Q: What does r²SCAN give for Ti8Mo2NiPt (I4/mmm) (remark: without LO-TO splitting)?
A: The maximum zone-center phonon frequency (no LO-TO splitting) is 287 cm^-1.

Q: What does HSE06 give for Ta6CN2 (P312)?
A: The volume per atom is 13.3 Å^3/atom.

Q: What does r²SCAN give for Ga3BN2P2 (P3m1) (remark: without LO-TO splitting)?
A: The maximum zone-center phonon frequency (no LO-TO splitting) is 864 cm^-1.

Task: estimate the r2SCAN+D3(BJ) result for V2MoS5Te (P3m1).
Answer: volume per atom 18.7 Å^3/atom

Task: estimate the HSE06 result for V4CrMo3 (Fmmm).
Answer: density of states N(E) averaged over approximately EF ± 0.2 eV 0.749 states/eV per atom

Q: What does r²SCAN give for ordered Sn0.25Si0.75 (P-3m1)?
A: The lowest zone-center optical phonon frequency (negative if imaginary) is 50.82 cm^-1, the average lattice thermal conductivity at room temperature is 52.68 W m⁻¹ K⁻¹, the κL perpendicular to c at room temperature is 61.55 W m⁻¹ K⁻¹, the lattice thermal conductivity parallel to c (300 K) is 34.95 W m⁻¹ K⁻¹ and the isotropic average of the lattice thermal conductivity tensor at room temperature in the absence of isotopic disorder is 59.58 W m⁻¹ K⁻¹.

Task: estimate the HISS+SOC result for KCdSbCl6 (P312) (under biaxial strain of -3% in the (0001) plane).
Answer: volume per atom 30.9 Å^3/atom

Q: What does HSE06 give for Sr2CuAg (P4/mmm)?
A: The lowest zone-center optical phonon frequency (negative if imaginary) is 59.73 cm^-1.

Q: What does PBEsol give for NiGaO3 (P63/mmc) (under biaxial strain of +1% in the (11-20) plane) (remark: without LO-TO splitting)?
A: The maximum zone-center phonon frequency (no LO-TO splitting) is 727 cm^-1.

Task: estimate the LDA result for aluminum monotelluride (C2/m).
Answer: volume per atom 24.0 Å^3/atom

Experiment gives Si (Fd-3m) at ambient pressure a volume of 20.02 Å³/atom (diffraction).
Task: estimate the r2SCAN+rVV10 result for bct silicon (I4/mmm) (pressurized to 6 GPa).
Answer: volume per atom 19.9 Å^3/atom

Q: What does PET-OMat-S (machine-learned potential) give for Lu2S2Te (Immm)?
A: The G_VRH is 26.25 GPa, the modulus of elasticity (Hill average) is 66.90 GPa, the νH is 0.274, the longitudinal wave velocity of the polycrystalline aggregate is 3.653 km/s, the transverse wave speed cT in a polycrystalline solid is 2.037 km/s and the θD^el is 221.2 K.

Q: What does AM05 give for Hf4CN (Cmmm)?
A: The volume per atom is 15.4 Å^3/atom.

Task: estimate the WC result for SrSnSSe (P4/mmm).
Answer: E_form -1.27 eV/atom

Task: estimate the PBEsol+U result for TmBi2O4Br (P4/mmm) (remark: doubtful: the run may have ended in a false, metastable or unconverged electronic or spin state).
Answer: density of states N(E) averaged over approximately EF ± 0.2 eV 0.653 states/eV per atom, spin polarization around the Fermi energy -87.24 % and maximum site-projected spin moment 1.815 Bohr magnetons

Task: estimate the PBEsol result for TaV (Pm-3m) (superlattice period 1 + 1).
Answer: volume per atom 15.3 Å^3/atom

Task: estimate the Stillinger-Weber (force field) result for ordered Hg0.6Zn0.4S0.2Te0.8 (Cm).
Answer: G_VRH 17.13 GPa, modulus of elasticity (Hill average) 46.14 GPa, νH 0.347, longitudinal wave velocity of the polycrystalline aggregate 3.197 km/s, transverse wave speed cT in a polycrystalline solid 1.546 km/s and θD^el 167.3 K

Q: What does HSE06+D3(BJ) give for ordered Zr0.5Ti0.5SeTe (P3m1)?
A: The incompressibility is 40 GPa.

Q: What does r2SCAN+SOC give for Sc2Se2Te (Immm)?
A: The computed band gap is 0.86 eV.

Task: estimate the r2SCAN+D3(BJ) result for TiPt2S3Se3 (P3m1) (biaxially strained by -4.5% in the (0001) plane, cell otherwise fixed).
Answer: avg. NN distance rNN 2.410 Å, shortest bond length from S to its first coordination sphere 2.363 Å and first-shell S bond distance (max.) 2.393 Å

Task: estimate the r2SCAN+D3(BJ) result for ordered InTe0.25Se0.5S0.25 (Cm) (under biaxial strain of -1.5% in the (100) plane).
Answer: volume per atom 29.9 Å^3/atom

Task: estimate the rVV10 result for Pt3S2Se4 (P-3m1).
Answer: elastic stiffness coefficient c33 35.42 GPa, elastic stiffness coefficient c44 27.14 GPa and νH 0.246

Q: What does PBEsol+D3 give for antiperovskite Sr3SnO (Pm-3m) (+0.8% uniaxial strain along [001]) (remark: without LO-TO splitting)?
A: The maximum zone-center phonon frequency (no LO-TO splitting) is 273 cm^-1.

Task: estimate the SG4 result for Hf3VCN2 (I4mm).
Answer: E_form -1.17 eV/atom